DFT results

- W2Ta3 (I4/mmm, #139): HISS calculated electronic band gap 0.00 eV
- InAgMgTe3 (Cm, #8), in the unit cell of MgAgGaTe3: HSE calculated electronic band gap 1.37 eV
- SnPb2Br6 (R-3m, #166), at 2 gigapascals: mTASK calculated electronic band gap 3.53 eV
- CrAuS2 (R-3m, #166), ε_biax = -2% in the (10-10) plane: r2SCAN+rVV10 calculated electronic band gap 1.03 eV
- ZnRbSb (P-6m2, #187): SCAN0 calculated electronic band gap 1.76 eV
- PdBaGe2 (R-3m, #166): MS2 calculated electronic band gap 0.00 eV
- Al2GaAg2 (P-3m1, #164), in the unit cell of Pd2GaAl2: HSE calculated electronic band gap 0.00 eV
- PdBaAs (P-6m2, #187): r2SCAN+rVV10 calculated electronic band gap 0.00 eV
- VTa3Zn6O16 (Cm, #8): HSE calculated electronic band gap 5.04 eV
- Co2CaSi2 (I4/mmm, #139): HSEsol calculated electronic band gap 0.00 eV
- LaAs2O4I (P4/mmm): LAK calculated electronic band gap 0.00 eV
- Ga5InP3As3 (P3m1, #156): TPSSh calculated electronic band gap 0.96 eV
- Cd3ZnTe4 (Pmm2): mTASK calculated electronic band gap 2.09 eV
- Pb4PtPd3 (Pm, #6), in the unit cell of Pd3PtSn4: r²SCAN calculated electronic band gap 0.00 eV
- Ga2Ag2S3Te (C2, #5): revPBE0 calculated electronic band gap 2.61 eV
- Cs2AuAs (Cmcm), at 8 GPa: HISS+SOC calculated electronic band gap 1.07 eV
- Sb2Se2Te (R-3m), +1.5% shear strain between [11-20] and [0001]: LDA calculated electronic band gap 0.45 eV
- CsI2 (C2/m, #12), ε_biax = -1% in the (100) plane: LDA calculated electronic band gap 1.54 eV
- Cu2PbGe3As6 (P1): GGA-PBEsol calculated electronic band gap 0.00 eV
- PtHfLi4O6 (C2, #5): r2SCAN+D3(BJ)-ATM calculated electronic band gap 2.74 eV
- zirconium triselenide (P21/m, #11), ε_biax = +1.5% in the (001) plane: HSE03+SOC calculated electronic band gap 0.97 eV [measured: unstrained ZrSe3 (P21/m): band gap = 1.1 eV (single crystal, 295 K, optical absorption)]
- Pb2CuAs3 (Cc, #9), (010) biaxial strain, ε_∥ = +3%, ε_⊥ = 0: r²SCAN calculated electronic band gap 0.00 eV
- In4Cu3Ti (P4/mmm, #123): r²SCAN calculated electronic band gap 0.00 eV
- CrLa2CaO6 (R-3, #148): EV93 calculated electronic band gap 0.00 eV